Task: estimate the GGA-PBE result for rhombohedral Ca2Si3C (R32, No. 155).
Answer: lattice constant a 8.359 Å and lattice constant c 10.67 Å

Q: What does r²SCAN give for SiSn (Imm2)?
A: The lattice constant a is 4.212 Å, the lattice constant b is 4.258 Å and the lattice constant c is 18.11 Å.

Task: estimate the GGA-PBE result for MgC2 (I4/mmm).
Answer: lattice constant a 3.645 Å, lattice constant c 5.632 Å, density 2.145 g/cm³, mean distance to the nearest neighbour 1.568 Å and shortest distance between two atoms 1.259 Å
Experiment gives MgC2 (I4/mmm) c = 5.03 Å (CaC2 type). Experiment gives MgC2 (tetragonal, ThC2 type) a density of 2.07 g/cm³ (X-ray).

Q: What does r²SCAN give for In3AlGa2P6 (P31m)?
A: The lattice constant a is 6.936 Å and the lattice constant c is 6.622 Å.

Q: What does PBE+D3(BJ) give for arsenic substituting for selenium (site 1 of 3) in monoclinic Bi2Sb2S3Se3 (Cm, No. 8) (site fraction 1/9)?
A: The lattice constant a is 6.940 Å, the lattice constant b is 4.018 Å, the lattice constant c is 18.47 Å, the mean distance from the doped site to its 6 nearest neighbours is 2.935 Å and the change in volume per atom is -1.220 %.

Q: What does GGA-PBEsol give for orthorhombic ScTaAl2 (Pmn21, No. 31)?
A: The lattice constant a is 3.764 Å, the lattice constant b is 7.443 Å, the lattice constant c is 5.219 Å, the density is 6.357 g/cm³, the mean distance to the nearest neighbour is 2.632 Å and the shortest distance between two atoms is 2.542 Å.

Q: What does r2SCAN+D3(BJ) give for monoclinic Sn2S3Se (C2/m, No. 12)?
A: The lattice constant a is 13.77 Å, the lattice constant b is 3.703 Å, the lattice constant c is 12.81 Å, the density is 4.762 g/cm³, the mean distance to the nearest neighbour is 2.581 Å and the β of the conventional cell is 118.2 °.

Q: What does r²SCAN give for lithium substituting for beryllium in tetragonal beryllium monoxide (P42/mnm, No. 136) (site fraction 1/16)?
A: The lattice constant a is 4.636 Å, the lattice constant c is 2.714 Å, the mean distance from the doped site to its 4 nearest neighbours is 1.832 Å and the change in volume per atom is 2.113 %.

Task: estimate the r2SCAN+D3(BJ) result for InGa3Se4 (Cm).
Answer: lattice constant a 16.46 Å, lattice constant b 3.815 Å, lattice constant c 6.622 Å, density 5.159 g/cm³, mean distance to the nearest neighbour 2.473 Å and β of the conventional cell 97.93 °

Q: What does GGA-PBEsol give for trigonal TaNbVN3 (P3, No. 143)?
A: The lattice constant a is 5.083 Å and the lattice constant c is 2.808 Å.

Q: What does r²SCAN give for rock-salt sodium hydride?
A: The lattice constant a is 4.795 Å, the density is 1.446 g/cm³, the mean distance to the nearest neighbour is 2.397 Å and the mean distance from Na to its 6 nearest neighbours is 2.397 Å.
As measured, it has a = 4.88 Å (rock salt, X-ray diffraction) and a density of 1.38 g/cm³ (rock salt, direct determination).

Task: estimate the GGA-PBEsol result for Ge substituting for Al (next to 6 Al and 6 Ti) in Ti2RuAl3 (I-4m2) (8.33% Ge).
Answer: lattice constant a 4.019 Å, lattice constant c 22.69 Å, mean distance from the doped site to its 12 nearest neighbours 2.861 Å and change in volume per atom -0.217 %

Q: What does GGA-PBE give for orthorhombic MnCoPd2 (Pmmm, No. 47)?
A: The lattice constant a is 2.776 Å, the lattice constant b is 3.718 Å, the lattice constant c is 5.479 Å, the density is 9.594 g/cm³, the mean distance to the nearest neighbour is 2.685 Å and the shortest distance between two atoms is 2.675 Å.

Task: estimate the GGA-PBE result for cubic Si3GeC4 (P-43m, No. 215).
Answer: lattice constant a 4.435 Å

Task: estimate the GGA-PBEsol result for Tl (P63/mmc).
Answer: lattice constant a 3.429 Å, lattice constant c 5.536 Å, density 12.04 g/cm³, mean distance to the nearest neighbour 3.403 Å and shortest distance between two atoms 3.403 Å
Experiment gives it a = 3.46, c = 5.52 Å (hcp, 298 K) and a density of 11.85 g/cm³ (hcp, 298 K).

Q: What does GGA-PBE give for bromine substituting for tellurium in TlSe-type indium(II) telluride (6.25% Br-doped)?
A: The lattice constant a is 8.626 Å, the lattice constant c is 7.275 Å, the mean distance from the doped site to its 2 nearest neighbours is 2.829 Å and the change in volume per atom is 0.524 %.

Q: What does GGA-PBE give for molybdenum substituting for iron (site 2 of 3) in rhombohedral Fe3Ni4 (R3m, No. 160) (8.33% Mo-doped)?
A: The lattice constant a is 2.513 Å, the lattice constant c is 43.56 Å, the mean distance from the doped site to its 12 nearest neighbours is 2.553 Å and the change in volume per atom is 0.413 %.

Task: estimate the GGA-PBE result for selenium substituting for chlorine in tetragonal CsTlClI (P4mm, No. 99) (12.5% Se-doped).
Answer: lattice constant a 4.975 Å, lattice constant c 7.823 Å, mean distance from the doped site to its nearest neighbour 2.678 Å and change in volume per atom 0.394 %

Q: What does GGA-PBE give for V substituting for Nb (site 2 of 2) in TaNb3Al12 (Pmmm) (1 in 6)?
A: The lattice constant a is 3.842 Å, the lattice constant b is 7.687 Å, the lattice constant c is 8.581 Å, the mean distance from the doped site to its 12 nearest neighbours is 2.797 Å and the change in volume per atom is -0.904 %.

Task: estimate the r²SCAN result for trigonal Ta6C2N (P312, No. 149).
Answer: lattice constant a 5.361 Å and lattice constant c 4.918 Å

Task: estimate the GGA-PBE result for chlorine substituting for carbon (next to 1 Nb and 5 Ta) in orthorhombic Ta3NbC4 (Cmmm, No. 65) (site fraction 1/16).
Answer: lattice constant a 6.413 Å, lattice constant b 9.051 Å, lattice constant c 3.201 Å, mean distance from the doped site to its 6 nearest neighbours 2.525 Å and change in volume per atom 3.323 %

Q: What does GGA-PBE give for tetragonal rutile tin(IV) oxide?
A: The lattice constant a is 4.820 Å, the lattice constant c is 3.238 Å, the density is 6.654 g/cm³, the mean distance to the nearest neighbour is 2.087 Å and the shortest distance between two atoms is 2.087 Å.
When it is measured, a = 4.74, c = 3.19 Å (rutile) and the density is 6.9 g/cm³ (tetragonal).

Task: estimate the GGA-PBE result for L12 YIn3.
Answer: lattice constant a 4.654 Å, density 7.139 g/cm³, mean distance to the nearest neighbour 3.291 Å and shortest distance between two atoms 3.291 Å
Experimentally, it has a = 4.6 Å (diffraction).

Task: estimate the PBE+D3(BJ) result for vanadium substituting for molybdenum (site 1 of 3) in orthorhombic NbMo3S8 (Pmm2, No. 25) (site fraction 1/6).
Answer: lattice constant a 3.192 Å, lattice constant b 11.84 Å, lattice constant c 5.531 Å, mean distance from the doped site to its 6 nearest neighbours 2.355 Å and change in volume per atom -0.539 %